Simulation summary

| Formula | Space group | System | measured | Method | Remark | Result |
|---|---|---|---|---|---|---|
| Hf2LaCsSe6 | #187 | - | - | DFT (PBEsol) | - | ρ_calc 6.965 g/cm3; average nearest-neighbour interatomic distance 2.816 Å; a 7.013 Å; length of lattice vector c 6.172 Å; mean bond length between the Hf site and its 6 nearest neighbours 2.645 Å |
| hexagonal CdTe | - | - | density 5.9 g/cm³ (wurtzite, 300 K), a = 4.57, c = 7.47 Å | DFT (PBE) | - | ρ_calc 5.552 g/cm3; average nearest-neighbour interatomic distance 2.855 Å; a 4.658 Å; length of lattice vector c 7.640 Å; mean bond length between the Te site and its 4 nearest neighbours 2.857 Å |
| Mo2VHfN4 | #25 | - | - | r2SCAN meta-GGA | - | ρ_calc 9.921 g/cm3; average nearest-neighbour interatomic distance 2.123 Å; a 2.918 Å; length of lattice vector b 5.475 Å; length of lattice vector c 5.002 Å; mean bond length between the V site and its 6 nearest neighbours 2.101 Å |
| SnBi2PbO6 | #146 | - | - | DFT-LDA | - | ρ_calc 9.245 g/cm3; average nearest-neighbour interatomic distance 2.167 Å; a 5.969 Å; length of lattice vector c 14.67 Å; mean bond length between the Sn site and its 6 nearest neighbours 2.095 Å |
| Y2OSe2 | Pnma | - | - | DFT (PBEsol) | - | ρ_calc 5.482 g/cm3; average nearest-neighbour interatomic distance 2.454 Å; a 15.91 Å; length of lattice vector b 3.870 Å; length of lattice vector c 6.924 Å; first-shell ⟨d⟩ at the Y site 2.251 Å |
| ZnCoSi2As2 | #160 | - | - | DFT (PBEsol) | - | ρ_calc 5.728 g/cm3; average nearest-neighbour interatomic distance 2.419 Å; a 3.889 Å; length of lattice vector c 21.93 Å; mean bond length between the Zn site and its 8 nearest neighbours 2.642 Å |
| AlAg6Sb | #25 | - | - | DFT (PBE) | - | ρ_calc 8.895 g/cm3; average nearest-neighbour interatomic distance 2.901 Å; a 4.763 Å; length of lattice vector b 6.061 Å; length of lattice vector c 5.147 Å; mean bond length between the Sb site and its 12 nearest neighbours 3.007 Å |
| LaSbN2Br2 | Pmm2 | - | - | PBE+D3(BJ) | - | ρ_calc 5.207 g/cm3; average nearest-neighbour interatomic distance 2.427 Å; a 3.764 Å; length of lattice vector b 4.138 Å; length of lattice vector c 9.184 Å; mean bond length between the Sb site and its 4 nearest neighbours 2.162 Å |
| Al2Ga2La | #139 | - | a = 4.276, c = 11.16 Å (BaAl4 type, approximate composition, end of homogeneity range) | DFT (PBE) | - | ρ_calc 5.355 g/cm3; average nearest-neighbour interatomic distance 2.736 Å; a 4.267 Å; length of lattice vector c 11.32 Å; mean bond length between the La site and its 16 nearest neighbours 3.411 Å |
| MoZrNa2O6 | #146 | - | - | DFT (PBEsol) | - | ρ_calc 4.512 g/cm3; average nearest-neighbour interatomic distance 2.018 Å; a 5.525 Å; length of lattice vector c 13.74 Å; mean bond length between the Zr site and its 3 nearest neighbours 2.007 Å |
| WNbS2Te2 | P3m1 | - | - | rVV10 | - | ρ_calc 7.085 g/cm3; average nearest-neighbour interatomic distance 2.587 Å; a 3.479 Å; length of lattice vector c 13.33 Å; mean bond length between the Nb site and its 6 nearest neighbours 2.657 Å |
| B1 ScS | - | +2% biaxial strain in the (001) plane | unstrained ScS (Fm-3m): density 3.59 g/cm³ (pycnometry) | r2SCAN meta-GGA | - | ρ_calc 3.482 g/cm3; average nearest-neighbour interatomic distance 2.594 Å; distance from sulfur to the closest atom in its first coordination shell 2.594 Å; largest S–ligand distance in the first coordination shell 2.661 Å; relative change in the (001) interplanar spacing -0.563 % |
| AlCsO2 | #227 | - | a = 8.098 Å (diffraction) | DFT (PBE) | - | ρ_calc 4.611 g/cm3; average nearest-neighbour interatomic distance 2.183 Å; a 8.207 Å; mean bond length between the Cs site and its 20 nearest neighbours 3.463 Å |
| cubic CrN | - | - | density 6.18 g/cm³ (X-ray), a = 4.15 Å (cubic, 298 K) | DFT (PBE) | not the ground state | ρ_calc 6.116 g/cm3; average nearest-neighbour interatomic distance 2.077 Å; a 4.154 Å; mean bond length between the Cr site and its 6 nearest neighbours 2.077 Å |
| ZB GaAs | - | +3% uniaxial strain along [110] | unstrained GaAs (zincblende, F-43m): density 5.3 g/cm³ (300 K) | DFT (PBE) | - | ρ_calc 4.975 g/cm3; average nearest-neighbour interatomic distance 2.490 Å; distance from arsenic to the closest atom in its first coordination shell 2.490 Å; largest As–ligand distance in the first coordination shell 2.517 Å; average Poisson strain -0.620 % |
| Ti2N2Se | #36 | - | - | DFT (PBEsol) | - | ρ_calc 3.698 g/cm3; average nearest-neighbour interatomic distance 1.994 Å; a 11.62 Å; length of lattice vector b 5.898 Å; length of lattice vector c 5.310 Å; mean bond length between the Se site and its 2 nearest neighbours 2.418 Å |
| MnPTe3 | #12 | - | - | rev-vdW-DF2 | - | ρ_calc 5.802 g/cm3; average nearest-neighbour interatomic distance 2.551 Å; a 6.788 Å; length of lattice vector b 11.70 Å; length of lattice vector c 7.125 Å; β angle of the conventional unit cell 108.4 degrees |
| PbBeSTe | #160 | - | - | DFT-LDA | - | ρ_calc 7.114 g/cm3; average nearest-neighbour interatomic distance 2.336 Å; a 3.358 Å; length of lattice vector c 26.96 Å; mean bond length between the Be site and its 3 nearest neighbours 2.045 Å |
| TaGaBa2N4 | #99 | - | - | DFT (PBEsol) | - | ρ_calc 7.407 g/cm3; average nearest-neighbour interatomic distance 2.143 Å; a 4.014 Å; length of lattice vector c 8.090 Å; first-shell ⟨d⟩ at the Ba site 2.815 Å |
| Sc4In3N7 | R-3m | R-3m order with 43% unlike pairs | - | DFT (PBE) | - | ρ_calc 6.062 g/cm3; average nearest-neighbour interatomic distance 2.282 Å; a 3.272 Å; length of lattice vector c 55.15 Å |
| InV3N4 | #221 | - | - | DFT (PBEsol) | not the ground state | ρ_calc 6.929 g/cm3; average nearest-neighbour interatomic distance 2.132 Å; a 4.265 Å; mean bond length between the V site and its 6 nearest neighbours 2.132 Å |
| BiTeF | #186 | - | - | r²SCAN+D3(BJ) | - | ρ_calc 7.289 g/cm3; average nearest-neighbour interatomic distance 2.692 Å; a 4.158 Å; length of lattice vector c 10.82 Å; mean bond length between the F site and its 3 nearest neighbours 2.541 Å |
| SnHgK2Br6 | #123 | - | - | DFT (PBE) | - | ρ_calc 3.877 g/cm3; average nearest-neighbour interatomic distance 3.041 Å; a 5.710 Å; length of lattice vector c 11.52 Å; mean bond length between the Br site and its 2 nearest neighbours 2.863 Å |
| SnAlNiMn | #216 | - | - | DFT (PBE) | - | ρ_calc 6.873 g/cm3; average nearest-neighbour interatomic distance 2.730 Å; a 6.305 Å; mean bond length between the Al site and its 8 nearest neighbours 2.730 Å |
| MoSbBr | P-6m2 | - | - | rev-vdW-DF2 | - | ρ_calc 7.337 g/cm3; average nearest-neighbour interatomic distance 2.730 Å; a 3.269 Å; length of lattice vector c 14.56 Å; mean bond length between the Mo site and its 6 nearest neighbours 2.730 Å |
| Cs2HfCdBr6 | P-3m1 | - | - | DFT (PBEsol) | - | ρ_calc 5.180 g/cm3; average nearest-neighbour interatomic distance 2.933 Å; a 7.948 Å; length of lattice vector c 6.072 Å; mean bond length between the Cd site and its 8 nearest neighbours 2.999 Å |
| In5GaAl2N6Sb2 | Pm | - | - | r2SCAN meta-GGA | - | ρ_calc 6.202 g/cm3; average nearest-neighbour interatomic distance 2.115 Å; a 5.709 Å; length of lattice vector b 3.278 Å; length of lattice vector c 14.67 Å; β angle of the conventional unit cell 90.02 degrees |
| Cu3GeO4 | #8 | - | - | rev-vdW-DF2 | - | ρ_calc 6.086 g/cm3; average nearest-neighbour interatomic distance 1.936 Å; a 5.371 Å; length of lattice vector b 3.916 Å; length of lattice vector c 8.892 Å; β angle of the conventional unit cell 107.3 degrees |
| CrFeI4 | Cm | - | - | rev-vdW-DF2 | - | ρ_calc 5.502 g/cm3; average nearest-neighbour interatomic distance 2.786 Å; a 7.029 Å; length of lattice vector b 3.961 Å; length of lattice vector c 13.35 Å; β angle of the conventional unit cell 91.82 degrees |
| AgLaOSe | #109 | - | - | DFT (PBEsol) | - | ρ_calc 7.269 g/cm3; average nearest-neighbour interatomic distance 2.349 Å; a 4.730 Å; length of lattice vector c 13.96 Å; first-shell ⟨d⟩ at the La site 2.252 Å |
| CrGeTe3 | #148 | - | density 6.091 g/cm³ (trigonal, 293 K, calculated from X-ray cell), a = 6.827, c = 20.562 Å (trigonal R-3 layered, single crystal, hexagonal setting, literature diffraction) | rev-vdW-DF2 | - | ρ_calc 6.053 g/cm3; average nearest-neighbour interatomic distance 2.610 Å; a 6.889 Å; length of lattice vector c 20.32 Å; mean bond length between the Ge site and its 4 nearest neighbours 2.572 Å |
| Sn4Se5Te3 | #156 | - | - | PBE+D3(BJ) | - | ρ_calc 6.514 g/cm3; average nearest-neighbour interatomic distance 2.900 Å; a 3.926 Å; length of lattice vector c 23.92 Å; mean bond length between the Sn site and its 6 nearest neighbours 2.925 Å |